DFT results

r²SCAN+SOC gives Mg6NiPtPd4 (I4/mmm) a mean density of states in a window of roughly ±0.4 eV centred on EF of 0.293 states/eV per atom.

WC predicts that MgRhZr2 (P4mm, no. 99) (uniaxial strain ∥ [110]: +1%) has a mean density of states in a window of roughly ±0.2 eV centred on EF of 0.520 states/eV per atom and an average electron speed at the Fermi level of 3.887 10⁵ m/s.

r2SCAN meta-GGA predicts that ordered RbHgTe0.5Se0.5 (C2/m, no. 12) has a CBM effective mass of 0.36 m₀.

PET-OMAD-S (machine-learned potential) predicts that ordered Ga0.75Al0.25P0.25As0.75 (R3m, no. 160) (+2.4% biaxial (11-20) strain at constant perpendicular cell length) (remark: without LO-TO splitting) has a highest-frequency Γ mode without LO–TO splitting of 349 cm^-1.

r²SCAN+SOC predicts that CsZn2 (Imma) has a mean density of states in a window of roughly ±0.2 eV centred on EF of 0.485 states/eV per atom.

r2SCAN meta-GGA gives HfO6SnTi (P312, no. 149) (under an applied pressure of 4.5 GPa) a lowest zone-center optical phonon frequency (negative if imaginary) of 62.56 cm^-1, an average electronic part of the relative permittivity of 5.023, a long-wavelength refractive index n∞ averaged over polarisation directions of 2.241 and a birefringence (ne − no) of -0.207.

HSE06 hybrid DFT predicts that AgSn2 (Fm-3m, no. 225) (at the lattice parameters of CuSn2) (remark: doubtful) has a mean density of states in a window of roughly ±0.2 eV centred on EF of 0.426 states/eV per atom and an average electron speed at the Fermi level of 12.06 10⁵ m/s.

DFT (PBEsol) gives NaRhSe2 (R-3m) an E_f of -0.7 eV atom⁻¹.

r2SCAN meta-GGA gives Hf2Mn3Fe (R-3m) (+1% uniaxial strain along [0001]) a magnetic moment per atom of 0.9 Bohr magnetons per atom.

PET-OMAD-S+D3(BJ) (machine-learned potential) gives ordered Mg0.2Cd0.8O (I-4, no. 82) a bulk modulus B of 112 GPa.

PBEsol+D3 gives ordered CsMg0.5Cd0.5As0.5P0.5 (I212121, no. 24) (remark: doubtful: it includes the strain energy of another functional's geometry) an energy relative to the composition-weighted average of Cs2MgCdP2 and Cs2MgCdAs2 in their P-4m2 forms of 2.330 meV/atom.

CHGNet 0.3.0 (machine-learned potential) gives La6Sb3Se2S (C2/m) (+1.5% uniaxial strain along [010]) (remark: without LO-TO splitting) a highest-frequency Γ mode without LO–TO splitting of 166 cm^-1.

HSE06 hybrid DFT gives As2Ga2InSb (Cm, no. 8) a calculated smallest direct gap of 0.620 eV.

r2SCAN meta-GGA predicts that Ta2O5 (ditantalum pentoxide) (Pmmn, no. 59) (ε_biax = -1% in the (001) plane) has a mean atomic volume of 14 Å³/atom. In the lab, unstrained Ta2O5 (Pmmm) shows a volume of 12.73 Å³/atom (diffraction).

MS2 predicts that ClNaSeSr (R3m, no. 160) (remark: doubtful) has a reciprocal of the direction-averaged inverse hole effective mass of 1.161 m₀.

HSE06 hybrid DFT predicts that Co2HfSi2 (I4/mmm) (+1.5% biaxial strain in the (100) plane) has a calculated Eg of 0.0 eV.

DFT (PBEsol) predicts that AgNRuSr2 (P4/mmm, no. 123) has a (ρλ)_ab of 46.21 10⁻¹⁶ Ω m², a ρλ figure of merit for c-axis transport of 7.293 10⁻¹⁶ Ω m², a ν (Hill average) of 0.278, a vL (polycrystal) of 4.477 km s⁻¹, a polycrystalline shear wave velocity of 2.482 km s⁻¹ and a Debye temperature ΘD from the average sound velocity of 295.7 K.

RPA@r²SCAN gives S5SeSn2W (P3m1, no. 156) an E_f of -0.5 eV atom⁻¹.

DFT (PBEsol) gives AgAsBa2 (R-3m, no. 166) a CBM effective mass of 0.27 m₀.

PET-OMat-S (machine-learned potential) predicts that Cd3HgTe4 (R3m) has a lowest zone-center optical phonon frequency (negative if imaginary) of 19.67 cm^-1.

DFT (PBEsol) predicts that AlGa3N3P (P3m1, no. 156) has a C33 of 301.1 GPa, a C44 of 60.96 GPa, a ν (Hill average) of 0.290, an estimated Vickers hardness (empirical correlation) of 10.49 GPa, a vL (polycrystal) of 6.954 km s⁻¹ and a polycrystalline shear wave velocity of 3.781 km s⁻¹.

PET-OMAD-S (machine-learned potential) predicts that SnTa3 (Pm-3n, no. 223) (uniaxial strain ∥ [111]: -1%) has a strain energy per atom of 0.567 meV/atom and a σ (uniaxial, tension positive) of -1.077 GPa.

DFT-LDA predicts that Ag2Cu3Ir (P-3m1, no. 164) has an E_f of 0.1 eV atom⁻¹.

DD-RSH-CAM gives CdOSeSr (P63mc, no. 186) a calculated Eg of 3.2 eV.